Computed values

Cu2Al3 (P-3m1) was studied in r2SCAN+D4, where its mean atomic volume equals 14.4 Å³ per atom. Within PBEsol, the point defect Ir_{Al} in B2 iron monoaluminide (1 of 16 replaced) is found to have a substitutional energy of 0.80 eV. The neutral point defect H_{i} in GeLu2O7Si (Cm, no. 8) (supercell of 33 atoms) was studied in PBEsol+D3(BJ), where its total magnetic moment per cell equals 1 μ_B and its highest spin moment of any atom equals 0.327 μ_B. The point defect Re_{Cu} in Ba2CuO3 (Immm, no. 71) (1 of 5 replaced) was studied in r2SCAN, where its electronic density of states near the Fermi level (within about 0.4 eV) equals 0.168 states/eV per atom, its degree of spin polarisation around EF equals 16.81 % and its total magnetic moment per cell equals 1.005 μ_B. SrW4O12 (Im-3m) was studied in HSE06, where its electronic density of states near the Fermi level (within about 0.4 eV) equals 0.123 states/eV per atom. Within LDA, BGa4NP4 (Cm, no. 8) is found to have a computed maximum bandgap in the neighbourhood of the Fermi energy of 0.462 eV and a computed E_gap (HOMO-LUMO) of 0.462 eV. Within HSE06, Mo5Ta4W (P4/mmm, no. 123) (remark: doubtful: it includes the strain energy of another functional's geometry) is found to have a heat of formation of -0.19 eV/atom. Within LDA, the point defect Al_{B} in BGe3V5 (P6_3/mcm, no. 193) (1 of 4 replaced) (remark: doubtful: it includes the strain energy of another functional's geometry) is found to have a substitutional energy of 2.24 eV. As measured, PbTe3Tl4 (I4/mcm) has a = 8.841, c = 13.056 Å (tetragonal, X-ray diffraction). Within r2SCAN, PbTe3Tl4 (I4/mcm, no. 140) is found to have a unit cell dimension a of 8.951 Å and a lattice constant c of 13.34 Å. Within MGGAC, AgCrTe2 (R-3m) is found to have a highest spin moment of any atom of 3.258 μ_B. Ag substituting for Rh in Y3RhSi3 (P-1) (1 in 4) was studied in r2SCAN+SOC, where its electronic density of states near the Fermi level (within about 0.4 eV) equals 0.533 states/eV per atom. Al substituting for Mn in Ag4Mn3Te8 (R-3m) (1 in 6) was studied in r2SCAN, where its substitutional energy equals -0.07 eV. MnCr3Ga2 (Amm2) was studied in vdW-DF-cx, where its electronic density of states near the Fermi level (within about 0.4 eV) equals 0.763 states/eV per atom. A (10-10)-oriented surface of MgPd4Sn2Y (R-3m, no. 166) (4.0 Å thick film) was studied in r2SCAN+SOC, where its electronic density of states near the Fermi level (within about 0.2 eV) equals 0.556 states/eV per atom. Within r2SCAN, the neutral point defect C_{i} in N6TiVW4 (Pm, no. 6) (supercell of 24 atoms) is found to have an electronic density of states near the Fermi level (within about 0.4 eV) of 0.361 states/eV per atom. A (100)-oriented surface of Co2Ge2Tm (I4/mmm, no. 139) (3.9 Å thick film) was studied in PBEsol+DMFT (remark: 4f levels left out), where its computed bandgap equals 0.00 eV.